Simulation summary

1. RbHSe (space group P21/m): DFT-HSE06 K0 11 GPa
2. monoclinic W3CrO12 (space group Cm, monoclinic): MACE-MPA-0 (machine-learned potential) mean atomic volume 14 A^3/atom
3. tetragonal MnV4Co2Pd (space group I4/mmm, tetragonal): DFT-PBEsol DOS within ~0.2 eV of EF 1.238 states/eV per atom, spin polarization near the Fermi level 28.35 %, largest single-site spin moment (m_max) 1.220 μB
4. tetragonal TiAg2Al5 (space group I4/mmm, tetragonal): DFT-PBEsol mean atomic volume 16 A^3/atom
5. trigonal Sn5C3Ge2 (space group P3m1, trigonal): rev-vdW-DF2 DOS within ~0.2 eV of EF 0.171 states/eV per atom
6. orthorhombic BaGe6 (space group Cmcm, orthorhombic): HSEsol mean atomic volume 23 A^3/atom [lab value: volume 22.73 Å³/atom (293 K, diffraction)]
7. tetragonal ordered Cd0.2Mg0.8O (space group I4/mmm, tetragonal): DFT-r2SCAN cell parameter a 3.080 Å, cell parameter along the c axis 21.68 Å, crystal density 4.677 g/cc, average nearest-neighbor distance 2.079 Å
8. tetragonal Ta7Ni (space group I4/mmm, tetragonal), on the lattice of V7Ni: DFT-PBEsol DOS within ~0.2 eV of EF 0.583 states/eV per atom
9. rhombohedral W5Al2C3 (space group R-3m, rhombohedral), -4.5% biaxial strain in the (11-20) plane: SG4 DOS within ~0.2 eV of EF 0.601 states/eV per atom
10. Pt4RhCu5 (space group C2/m): DFT-PBEsol DOS within ~0.2 eV of EF 0.861 states/eV per atom
11. YNiGe2 (space group Cmcm), +3% biaxial strain in the (010) plane, other dimensions held: PET-OMAD-S (machine-learned potential) strain energy 19.27 meV per atom, average in-plane normal stress (+ tensile, − compressive) 5.609 GPa
12. tetragonal URh2Si2 (space group I4/mmm, tetragonal): rVV10 magnetization M 0.0 μB per atom
13. tetragonal Ag3Ni2F7 (space group I4/mmm, tetragonal), at 16 GPa: PBEsol+DMFT calculated band gap Eg 2.2 eV
14. cubic CsPbBr3 (space group Pm-3m, cubic), -1.5% uniaxial strain along [001]: DFT-PBEsol calculated band gap Eg 1.3 eV
15. CrMn3Ni2 (space group Amm2), +2.4% biaxial strain in the (001) plane: DFT-PBEsol (remark: doubtful: two programs disagree under PBEsol) absorption index k at 589 nm 5.654, absorption index k at 193 nm 2.105
16. TiNbCo2Cu (space group P42/mnm): HISS calculated band gap Eg 0.0 eV
17. orthorhombic FeCo2Ni5 (space group Cmmm, orthorhombic): DFT-r2SCAN DOS within ~0.2 eV of EF 0.817 states/eV per atom, spin polarization near the Fermi level -68.79 %, largest single-site spin moment (m_max) 3.024 μB
18. monoclinic TeBr3 (space group Cm, monoclinic): vdW-DF mean atomic volume 39 A^3/atom
19. rhombohedral KGeP (space group R3m, rhombohedral): DFT-HSE06 electron band mass 0.31 mₑ
20. Co3Ni (space group R-3m), +3% biaxial strain in the (0001) plane: LDA+SOC DOS within ~0.2 eV of EF 1.232 states/eV per atom, largest single-site spin moment (m_max) 1.597 μB, maximum magnitude of the site-projected orbital moment 0.078 μB
21. monoclinic Mo2As3 (space group C2/m, monoclinic), -1% uniaxial strain along [001]: DFT-r2SCAN mean atomic volume 17 A^3/atom
22. monoclinic Co10CuNi (space group Cm, monoclinic): DFT-r2SCAN DOS within ~0.4 eV of EF 0.797 states/eV per atom, spin polarization near the Fermi level -68.47 %, largest single-site spin moment (m_max) 1.841 μB
23. monoclinic Zr4HfTaMo2C8 (space group C2/m, monoclinic), -1% biaxial strain in the (001) plane: DFT-r2SCAN largest Zr–ligand distance in the first coordination shell 2.327 Å, strain along the (001) plane normal 0.608 %
24. rhombohedral Ba2CoB2O6 (space group R-3m, rhombohedral), +1.2% biaxial strain in the (0001) plane: mBEEF magnetization M 0.3 μB per atom
25. Li2CdSTe (space group P3m1), +3% biaxial strain in the (0001) plane: DFT (LDA) calculated band gap Eg 1.4 eV
26. monoclinic BaIn4Sb2 (space group C2/m, monoclinic): DFT (LDA) DOS within ~0.2 eV of EF 0.306 states/eV per atom
27. orthorhombic RuCo3Ni2 (space group Amm2, orthorhombic): DFT-PBEsol lowest ω_opt(Γ) (< 0 if imaginary) 130.1 cm-1
28. monoclinic Ba3SnTe3S (space group Cm, monoclinic): DFT-r2SCAN mean atomic volume 39 A^3/atom
29. bcc Ta, +1% biaxial strain in the (111) plane: DFT-HSE06 DOS within ~0.2 eV of EF 1.090 states/eV per atom, Fermi velocity averaged over the Fermi surface 6.932 10⁵ m/s, strain energy 2.050 meV per atom, average in-plane normal stress (+ tensile, − compressive) 2.463 GPa
30. W2ReSSe5 (space group Cm), +3% biaxial strain in the (001) plane: rev-vdW-DF2 DOS within ~0.2 eV of EF 0.532 states/eV per atom, strain energy 17.66 meV per atom, average in-plane normal stress (+ tensile, − compressive) 4.489 GPa
31. monoclinic Fe2Ni4SeS3 (space group Cm, monoclinic): DFT-r2SCAN formation enthalpy -0.2 eV atom⁻¹
32. Ag3TlGa2S6 (space group I-4): DFT-PBEsol K0 66 GPa